DFT results

LiNiH2 in #123 was studied in r2SCAN, where its V/N equals 7.1 Å³ per atom.
Within HSE06, NaAcS2 in #166 is found to have a calculated minimum vertical gap between the valence and conduction bands of 4.01 eV.
Within r2SCAN, MgB2C2 in #64 is found to have a CBM effective mass of 0.57 mₑ.
Na2AgVSe4 in #121 (no spin) was studied in r2SCAN+rVV10, where its V/N equals 22.7 Å³ per atom.
RaGeO3 in C2/c was studied in r2SCAN+rVV10, where its formation enthalpy equals -2.48 eV/atom.
BaAu4Cd2 in #139 (temperature: 800) was studied in PET-MAD, by classical dynamics at 300 K, where its α_L(300 K) from MD with a universal MLIP equals 26.5 ppm/K.
Within r2SCAN, SrP3 in C2/m is found to have a volumetric mass density of 3.36 g/cm³, an energy relative to competing phases of -30 meV per atom and a crystal binding energy relative to isolated atoms of 3.77 eV/atom.
Within vdW-DF-cx, Sr2Cu3O5 in #71 is found to have a formation enthalpy of -1.54 eV/atom.
Ba3SbN in #160 was studied in HSE06, where its calculated minimum vertical gap between the valence and conduction bands equals 0.94 eV.
Within r2SCAN, ScAlO3 in R3m (temperature: 300) is found to have a 4ph scattering rate Γ_4ph normalised by the total rate for heat-carrying modes at 300 K (BTE with r2SCAN force constants) of 5 % and a phonon mean free path at 50% cumulative lattice thermal conductivity at 300 K (BTE, r2SCAN) of 56.0 nm.
ThSbTe in #139 was studied in r2SCAN+rVV10, where its volumetric mass density equals 8.96 g/cm³, its energy relative to competing phases equals 24 meV per atom, its crystal binding energy relative to isolated atoms equals 5.09 eV/atom and its total DOS at the Fermi energy equals 0.38 per eV per atom.
RbBaAs in #194 (element: Ba) was studied in PET-OMAD, harmonic (on a structure that the potential relaxed and DFT didn't), where its frequency of the softest zone-centre optic mode with a machine-learning interatomic potential (negative when imaginary) equals 23 cm^-1, its maximum phonon frequency at Γ from a machine-learned interatomic potential (no NAC) equals 123 cm^-1, its lowest cell-doubling zone-boundary phonon frequency (MLIP, imaginary modes shown as negative) equals 13 cm^-1, its wavenumber of the largest imaginary mode from a machine-learned force field (written as negative, 0 if absent) equals 0 cm^-1, its MLIP maximum phonon frequency equals 148 cm^-1 and its average phonon frequency from a machine-learning interatomic potential equals 80 cm^-1.
Within r2SCAN, NaAg2SbO4 in #13 (temperature: 300) is found to have a 4ph scattering rate Γ_4ph normalised by the total rate for heat-carrying modes at 300 K (BTE with r2SCAN force constants) of 18 % and a phonon mean free path at 50% cumulative lattice thermal conductivity at 300 K (BTE, r2SCAN) of 2.5 nm.
RbBiOSe in P4/nmm was studied in HSE06, where its formation enthalpy equals -0.99 eV/atom.
Within HSE06, caesium peroxide in #71 (remark: without LO-TO splitting) is found to have a maximum zone-center phonon frequency (no LO-TO splitting) of 874 cm^-1. Measurements on it find a highest zone-centre phonon of 742.5 cm⁻¹ (powder, Raman).
Within r2SCAN, Na4Ga3Ge3O12Cl in P-43n is found to have a maximum electromechanical coupling coefficient k_t² of 1.0 %, a d_33,max of 3.9 pC/N, a maximum longitudinal piezoelectric constant e_33 of 0.21 C/m2, a largest thin-film transverse piezoelectric coefficient e31,f of 0.19 C/m2, a maximum piezoelectric voltage constant g_33 of 78.4 mV m/N and a maximum piezoelectric energy-harvesting FOM (e31,f)²/(ε_0ε_r) of 0.8 GPa.
Within r2SCAN, Ca4P2Se in I-42d is found to have a volumetric mass density of 2.96 g/cm³, an energy relative to competing phases of -10 meV per atom and a crystal binding energy relative to isolated atoms of 4.15 eV/atom.
Within r2SCAN, Mg(OH)Cl in R3m is found to have a formation enthalpy of -2.00 eV/atom. Experimentally, Mg(OH)Cl (phase not stated) has a formation enthalpy of -191.2 kcal/mol.
Y2Mo3Sn4 in Immm was studied in r2SCAN, where its magnetization M equals 0.00 Bohr magnetons per atom.
Ba2CaUO6 in #14 was studied in r2SCAN, where its lattice thermal conductivity anisotropy κ_max/κ_min at 300 K (r2SCAN) equals 1.2, its r2SCAN phonon thermal conductivity κ_ph in the direction of poorest heat conduction at 300 K equals 1.40 W/m·K, its mean fractional phonon linewidth ⟨Γ/ω⟩ at T = 300 K from r²SCAN equals 4.4 %, its lattice thermal conductivity along the most conductive direction at 300 K (BTE, r2SCAN) equals 1.62 W/m·K, its phonon mean free path at 50% cumulative lattice thermal conductivity at 300 K (BTE, r2SCAN) equals 11.2 nm and its mean κ_lat at 300 K with no phonon–isotope scattering (r2SCAN phonon BTE) equals 1.53 W/m·K.
Within PBEsol, SrGa2Al2 in I4/mmm is found to have a square-wire resistivity ρ (w = 8 nm, T = 300 K) of 34.5 μΩ-cm.
cubic potassium antimony hexafluoride was studied in r2SCAN, of the electrons alone, at long wavelengths, where its birefringence Δn equals 0.000 and its refractive index (RI) equals 1.395.
Within r2SCAN, of the electrons alone, at long wavelengths, zirconium titanate in #18 is found to have a refractive index (RI) of 2.379 and a birefringence Δn of 0.142. Experiment gives ZrTiO4 (Pbcn) a refractive index of 2.2 (film, at 500 nm).
Within r2SCAN+D4, AgBiSeS in Cc is found to have a V/N of 23.9 Å³ per atom.